1. InTi2N MAX phase: r²SCAN+rVV10 principal plasma energy ratio ħω_p,mid/ħω_p,max 1, integrated solar absorptance A_sol of an optically flat surface 46 %, daylight transmittance at a film thickness of 10 nm 20 %, plasmonic quality factor −ε1/ε2 at 633 nm 0.00, spectral reflectance at 633 nm 54 %, variation of reflectance R with polarisation at 633 nm 7 points
2. AlMg2CuSe4 (I-42m, tetragonal), (103)-oriented surface: r²SCAN+rVV10 specific surface energy 0.68 J m-2
3. Ba4Ag4Si2Te9 (Pbam): r²SCAN+rVV10 mass per unit volume 6.01 g/cm^3, E_hull (compound itself excluded from the hull) -24 meV per atom, cohesive energy 3.83 eV per atom
4. CaC2O4 (Pmna): r²SCAN mass per unit volume 1.95 g/cm^3, E_hull (compound itself excluded from the hull) 70 meV per atom, cohesive energy 6.06 eV per atom
5. Y6C2O2N (C2/m): HSE06 heat of formation -1.66 eV per atom
6. Ta2Sr2O7 (Cmcm, orthorhombic): r²SCAN atomic volume 14.0 Å³/atom [experiment: Ta2Sr2O7 (Cmc21): volume = 13.84 Å³/atom (diffraction)]
7. ZrAuGa (P-6m2): r²SCAN heat of formation -0.68 eV per atom
8. CrCuTeO6 (P21, monoclinic): r²SCAN+U rigidity modulus 80 GPa, E 211 GPa
9. Bi2PbSe4 (R-3m, rhombohedral), wavelength: 780, thickness: 2500, diameter: 30, bias: 5, gap: HSE06, bands: semilocal, permittivity: 33.3: AMSET (on r²SCAN's bands) (remark: with an input set by hand) electron mobility (μe) in the PD 491.9 cm² V⁻¹ s⁻¹, photodiode hole mobility μh 134.1 cm² V⁻¹ s⁻¹
10. ThNiSn (F-43m): r²SCAN+rVV10 mass per unit volume 9.74 g/cm^3, E_hull (compound itself excluded from the hull) -93 meV per atom, cohesive energy 5.64 eV per atom
11. CdAlSbTe (Cc): HSEsol calculated smallest direct gap 1.76 eV, calculated SOC-corrected band gap 1.55 eV, mass per unit volume 5.18 g/cm^3, E_hull (compound itself excluded from the hull) 40 meV per atom
12. V6O11 (P-1, triclinic), (102)-oriented surface: r²SCAN+rVV10 electron work function 4.92 eV